When the Y-Al-Co compound Y2AlCo3 (space group R-3m, No. 166) (at the lattice parameters of Y2FeCo3) is calculated with DFT-PBEsol, the ⟨d_NN⟩ is 2.592 Å and the average Al-site bond length (6 nearest neighbors) is 2.456 Å.
We ran rMS-RPBEl on the Pd-Co-Al compound Pd6CoAl2 (space group Fmmm, No. 69) (ε_biax = +2% in the (001) plane) and found that its D(E) averaged from about 0.2 eV below to about 0.2 eV above E_F is 0.374 states/eV per atom, its spin polarization ratio near the Fermi energy is -19.24 % and its maximum spin magnetic moment on a single atom is 2.097 μ_B.
When FeCs2Se2O6 (space group R-3m, No. 166) is calculated with DFT (r2SCAN), the net magnetic moment μ is 0.4 μ_B/atom.
When calcium magnesium copper phosphide (Ca3Mg2Cu2P4) (space group P-3m1, No. 164) is calculated with hybrid DFT (HSE06), the strong optical absorption onset E_onset at 10 μm⁻¹ is 2.616 eV, the reflectivity at 589 nm is 31.19 %, the 589 nm refractive index is 3.529, the extinction coefficient κ (λ = 589 nm) is 0.044, the 193 nm refractive index is 1.969 and the extinction coefficient κ (λ = 193 nm) is 2.280.
When Sn4Se3Te (space group Cmmm) (-1.2% biaxial strain in the (010) plane) is calculated with mBEEF, the mean atomic volume is 28 A^3/atom.
In the lab, TiGe2 (Fddd) shows a volume of 15.97 Å³/atom (diffraction). When titanium germanide (TiGe2) (space group P6_222, No. 180) is calculated with DFT-PBEsol, the mean atomic volume is 15 A^3/atom.
When LaFeSi3 (space group I4mm) (-4.5% uniaxial strain along [110]) is calculated with hybrid DFT (HSE06), the calculated VBM–CBM gap is 0.0 eV.
When W6SeS3 (space group Amm2) is calculated with SCAN, the calculated VBM–CBM gap is 0.0 eV.